[DFT (PBEsol)] AlGaO3 in Cm, -1.5% biaxial strain parallel to (001): lattice parameter along the a axis = 11.88 Å, b lattice parameter = 2.938 Å, c lattice constant = 5.777 Å, volumetric mass density = 4.905 g/cc, mean nearest-neighbour (NN) spacing = 1.821 Å, shortest O–neighbor distance in the first coordination shell = 1.774 Å
[DFT (r2SCAN)] GeO8SiTi2 in Immm: lattice parameter along the a axis = 5.688 Å, b lattice parameter = 6.306 Å, c lattice constant = 6.344 Å, volumetric mass density = 4.735 g/cc, mean nearest-neighbour (NN) spacing = 1.842 Å, shortest Ge–neighbor distance in the first coordination shell = 1.875 Å
[DFT (PBE)] H3O9P3Sc2 in P63/m, +0.75% biaxial strain parallel to (0001): lattice parameter along the a axis = 8.608 Å, c lattice constant = 7.789 Å, volumetric mass density = 2.192 g/cc, mean nearest-neighbour (NN) spacing = 1.551 Å, shortest Sc–neighbor distance in the first coordination shell = 2.026 Å, longest Sc–neighbour distance in the first coordination sphere = 2.222 Å; vs measured: unstrained H3O9P3Sc2 (P63/m): a = 8.306, c = 7.697 Å (293 K, diffraction)
[DFT (PBEsol)] BaHfO6SrTi in P4/nmm, -0.75% biaxial strain parallel to (001): lattice parameter along the a axis = 5.687 Å, c lattice constant = 8.069 Å, volumetric mass density = 6.964 g/cc, mean nearest-neighbour (NN) spacing = 2.145 Å, shortest Ba–neighbor distance in the first coordination shell = 2.810 Å, longest Ba–neighbour distance in the first coordination sphere = 2.887 Å
[DFT (PBEsol)] AlInO3 in R3m: lattice parameter along the a axis = 3.246 Å, c lattice constant = 17.96 Å, volumetric mass density = 5.768 g/cc, mean nearest-neighbour (NN) spacing = 1.939 Å
[DFT (PBE)] cubic CTa: lattice parameter along the a axis = 4.477 Å, volumetric mass density = 14.28 g/cc, mean nearest-neighbour (NN) spacing = 2.239 Å; vs measured: a = 4.456 Å, density = 14.5 g/cm³ (cubic, 293 K)
[DFT (PBE)] Al3Au2Co2In3 in Pm, -2.4% biaxial strain parallel to (001): lattice parameter along the a axis = 5.242 Å, b lattice parameter = 4.219 Å, c lattice constant = 8.019 Å, volumetric mass density = 8.776 g/cc, mean nearest-neighbour (NN) spacing = 2.540 Å, shortest Al–neighbor distance in the first coordination shell = 2.412 Å
[DFT (PBEsol)] Cu3In4Ni5 in P3m1, under uniaxial strain of +2% in the [0001] direction: lattice parameter along the a axis = 4.219 Å, c lattice constant = 10.78 Å, volumetric mass density = 9.428 g/cc, mean nearest-neighbour (NN) spacing = 2.571 Å, shortest Ni–neighbor distance in the first coordination shell = 2.544 Å, longest Ni–neighbour distance in the first coordination sphere = 3.097 Å
[DFT (PBE)] SnZrGe2Si2N8 in Pm, +1.5% biaxial strain in the (010) plane: lattice parameter along the a axis = 8.392 Å, b lattice parameter = 3.128 Å, c lattice constant = 8.431 Å, volumetric mass density = 4.520 g/cc, mean nearest-neighbour (NN) spacing = 1.842 Å, shortest Sn–neighbor distance in the first coordination shell = 2.002 Å
[DFT (PBE)] CN6Ti7 in R-3m: lattice parameter along the a axis = 3.013 Å, c lattice constant = 51.68 Å, volumetric mass density = 5.285 g/cc, mean nearest-neighbour (NN) spacing = 2.125 Å, shortest N–neighbor distance in the first coordination shell = 2.123 Å, longest N–neighbour distance in the first coordination sphere = 2.158 Å
[DFT (PBE)] Sn5SbAs6 in Cm: lattice parameter along the a axis = 7.303 Å, b lattice parameter = 12.05 Å, c lattice constant = 7.869 Å, volumetric mass density = 6.157 g/cc, mean nearest-neighbour (NN) spacing = 2.708 Å, cell angle beta (conventional cell) = 114.9 deg
[DFT (PBE)] Al2NP in R3m, +0.75% biaxial strain parallel to (0001): lattice parameter along the a axis = 3.507 Å, c lattice constant = 17.42 Å, volumetric mass density = 2.656 g/cc, mean nearest-neighbour (NN) spacing = 2.045 Å, shortest N–neighbor distance in the first coordination shell = 1.910 Å, longest N–neighbour distance in the first coordination sphere = 2.091 Å